Calculations on trigonal PtZr$_{2}$S$_{3}$Se$_{3}$ (P3m1, trigonal) with optB88-vdW yield a direction-averaged hole mass m$_{h}$ (harmonic mean) of 0.876 m₀.
With HISS+SOC, we obtain for monoclinic NbAs$_{2}$ (niobium diarsenide) (C2/m, monoclinic) (under biaxial strain of +1.5% in the (100) plane) a calculated E$_{gap}$ of 0.00 eV. Experimentally, unstrained NbAs2 (C2/m) has a band gap of 0 eV (a metal, no gap).
With PET-OMat-S (machine-learned potential), we obtain for hexagonal CuLaGe (P$\bar{6}$m2, hexagonal) a formation enthalpy of -0.65 eV atom⁻¹.
With PET-OMat-S (machine-learned potential), we obtain for orthorhombic GaNi$_{2}$Y$_{2}$ (Immm, orthorhombic) (under biaxial strain of -1.5% in the (001) plane) a min. optical phonon freq. at Γ (imag. as negative) of 120.5 cm-1.